Ni3In2Ge in P6/mmm, hexagonal, on the lattice of Ni3In2Sn / HISS / net magnetization: 0.1 μB per atom
Au2CrO2 in P-3m1, -0.5% biaxial strain in the (0001) plane / LDA (remark: doubtful: the k-mesh, or the interpolation on it, may be too coarse) / net magnetization: 0.5 μB per atom
Mn5SbAs4 in Immm, orthorhombic / AM05 / net magnetization: 1.9 μB per atom
CoMn3B2 in Fmm2, orthorhombic, on the lattice of PdMn3B2 / r²SCAN+rVV10 / net magnetization: 1.8 μB per atom
Sr2Fe2OS2Cl2 in I4/mmm, tetragonal, +2% uniaxial strain along [001], other dimensions held / PBEsol / net magnetization: 0.9 μB per atom
YNi3Zn2 in P6/mmm, hexagonal, on the lattice of YNi3Cu2 / HSE06 / net magnetization: 0.0 μB per atom
hexagonal iron monogermanide in P6/mmm, hexagonal / TM / net magnetization: 0.7 μB per atom [measured: FeGe (cubic B20, P213): saturation moment per atom = 0.5 μB]
La2GaFeO6 in R-3 / PBE0 (remark: not the ground state) / net magnetization: 0.5 μB per atom
L12 MnNi3, +2% uniaxial strain along [110] / LDA / net magnetization: 1.2 μB per atom [measured: unstrained MnNi3 (Cu3Au(L1_2) type, ordered, Pm-3m): saturation moment per atom = 1.1 μB (extrapolated to 0 K, highest reported value)]
1T-VTe2 in P-3m1, -4.5% biaxial strain in the (0001) plane, other dimensions held / MS0 / net magnetization: 0.5 μB per atom
Cr2RuIr5 in I4/mmm, tetragonal / WC / net magnetization: 0.2 μB per atom
NaLaVO4 in P4/nmm, -2.25% uniaxial strain along [001] / PBEsol+SOC (remark: not the ground state) / net magnetization: 0.1 μB per atom
CrCu3Te3Se in R3m / HSE06 / net magnetization: 0.1 μB per atom
MoFeCoSi in F-43m, cubic / WC / net magnetization: 0.7 μB per atom
CoAgInSe3 in Cm, monoclinic / PBEsol+SOC (remark: not the ground state) / net magnetization: 0.5 μB per atom
LuMnNO in P4/mmm, tetragonal / HSE06 (remark: not the ground state) / net magnetization: 1.2 μB per atom
CoIr5 in P4/mmm / vdW-DF-C09 / net magnetization: 0.2 μB per atom
MnRh2 in C2/m, monoclinic / LDA (remark: not the ground state) / net magnetization: 0.9 μB per atom
MnAu5 in P-62m, +4.5% shear strain between [0001] and [1-100] / r²SCAN+rVV10 / net magnetization: 0.7 μB per atom
Cs2MoF5 in P4/mmm, tetragonal, -0.75% biaxial strain in the (001) plane / HLE17 (remark: not the ground state) / net magnetization: 0.4 μB per atom
Eu2Cu2SiGe in P-6m2, hexagonal, on the lattice of Ca2Cu2SiGe / PBEsol / net magnetization: 2.2 μB per atom
MoRuIrO6 in P3m1, trigonal, -0.5% biaxial strain in the (0001) plane / mBEEF / net magnetization: 0.2 μB per atom
Sc2MnCo2Sn in P-3m1 / r²SCAN+rVV10 / net magnetization: 0.8 μB per atom
NaGdSe2 in R-3m, -2.4% biaxial strain in the (0001) plane / r²SCAN / net magnetization: 1.8 μB per atom